TaNb3, (110) film, about 12 Å thick, with W for the outermost Nb; DFT-PBEsol; average nearest-neighbor distance ⟨dNN⟩ 2.709 Å; thickness d from the bottommost to the topmost atom 9.127 Å; separation between a replacement atom and the closest atom in the rest of the thin film 2.651 Å
Cu2SnBi [P-6m2], (11-20) surface, 6.4 Å film; DFT-PBEsol; E_vac − EF 4.4 eV
BC8, freestanding sheet, intermediate defect pair; DFT-PBE; E_vac − EF 5.4 eV
tetragonal CsO2 [I4/mmm], (100) surface, 11.2 Å film; DFT-PBE; average nearest-neighbor distance ⟨dNN⟩ 1.895 Å; film thickness (nucleus to nucleus) 8.765 Å; shortest interatomic distance 1.315 Å
ZnGa2S4 [I-42m], (101) surface, 4.7 Å film; DFT-PBEsol; IP 6.3 eV
LaO [F-43m]; DFT-r2SCAN (remark: doubtful); DOS near EF (about ±0.4 eV) 1.262 states/eV per atom
Pt2SSeTe2 [P3m1], sheet, 1 layer; DFT-PBEsol (remark: doubtful: it includes the strain energy of another functional's geometry); ΔHf -0.3 eV atom⁻¹
Ta3Nb2N5 [Amm2], point defect S_{N} (site 2 of 5), 20% S substitution; DFT (LDA); DOS near EF (about ±0.4 eV) 0.239 states/eV per atom
YSc5N6 [P2/m]; DFT-PBEsol; ΔHf -2.0 eV atom⁻¹
AgCuNiSn(110) surface [F-43m], film 8.9 angstroms in thickness; PET-OMat-S (machine-learned potential); surface formation energy 0.8 J m⁻²
NbOBrI [C2], freestanding sheet, 1L; PBE+D3(BJ); calculated smallest direct gap 0.992 eV
Ta2RuCo [P4/mmm]; DFT-PBEsol (remark: not the ground state); ΔHf -0.2 eV atom⁻¹
RhCo2 [P-3m1]; DFT-PBE; single-crystal elastic constant C12 144.0 GPa; single-crystal elastic constant C13 114.3 GPa; single-crystal elastic constant C33 400.1 GPa; single-crystal elastic constant C44 89.37 GPa; largest local spin magnetic moment μ_spin 1.810 μB; Poisson's ratio νH in the Hill approximation 0.284
rutile SnO2 [P42/mnm], (100) surface, 4.8 Å film; DFT-PBE; IP 8.0 eV; vs observed: SnO2 (rutile, P42/mnm): ionisation energy = 8.5 eV
CdSiN2(11-20) surface [R3m], film 4.8 angstroms in thickness; DFT-PBE; IP 5.1 eV
ZrNb3 [Cmmm]; MACE-MPA-0 (machine-learned potential); volume per atom 19 Å^3/atom
Ta3TiSi8 [C222], point defect As_{Si} (next to 5 Si, 3 Ta and 2 Ti), 6.25% As substitution; DFT-PBEsol; DOS near EF (about ±0.4 eV) 0.328 states/eV per atom
HfTiSi4(010) surface [Amm2], film 7.2 angstroms in thickness; DFT-PBE; surface formation energy 1.9 J m⁻²
RuNi [R-3m], (10-10) surface, 5.3 Å film; DFT-PBE; E_vac − EF 4.7 eV
Zr2InC MAX phase, point defect B_{C}, 1 out of 8; DFT-PBEsol; energy of substitution 1.2 eV
RuCuAl4 [R-3m]; DFT-PBEsol; volume per atom 16 Å^3/atom
zinc-blende AlP [F-43m], neutral Li interstitial, 32-atom cell, P-rich; LAK; defect formation energy 1.0 eV
MnFeNi2(110) surface [Pmmm], film 6.0 angstroms in thickness; MACE-MPA-0 (machine-learned potential) (remark: not the ground state); surface formation energy 1.9 J m⁻²
AgBiMo2O8 [I-4]; MACE-MPA-0 (machine-learned potential); volume per atom 14 Å^3/atom